Within DFT (PBE), ZrTi3O8 in P3m1 is found to have a formation energy of -3.09 eV per atom.

Gd2CoNi2Si6 in P2/m was studied in PBE+U, where its formation energy equals -0.43 eV per atom.

Within RPBE, LaYTa2O8 in C2 (remark: doubtful: it includes the strain energy of another functional's geometry) is found to have a formation energy of -3.25 eV per atom.

Within MACE-MPA-0 (machine-learned potential), Mg4PbP2As2 in P4/mmm is found to have a formation energy of -0.23 eV per atom.

When ZrMn2 (P63/mmc) is measured, the formation enthalpy is -66.6 kJ/mol, or -0.2301 eV/atom (high-temperature drop calorimetry). C15 ZrMn2 in Fd-3m (spins ferromagnetic) was studied in DFT (r2SCAN) (remark: doubtful: it includes the strain energy of another functional's geometry), where its formation energy equals 0.00 eV per atom.

Within DFT (PBEsol), Cs2DyCuCl6 in Fm-3m is found to have a formation energy of -1.85 eV per atom.

Lu4AlNbO10 in Cc was studied in WC (remark: doubtful: it includes the strain energy of another functional's geometry), where its formation energy equals -3.28 eV per atom.

Cu5Pt3 in P-6m2 was studied in DFT (PBEsol), where its formation energy equals 0.10 eV per atom.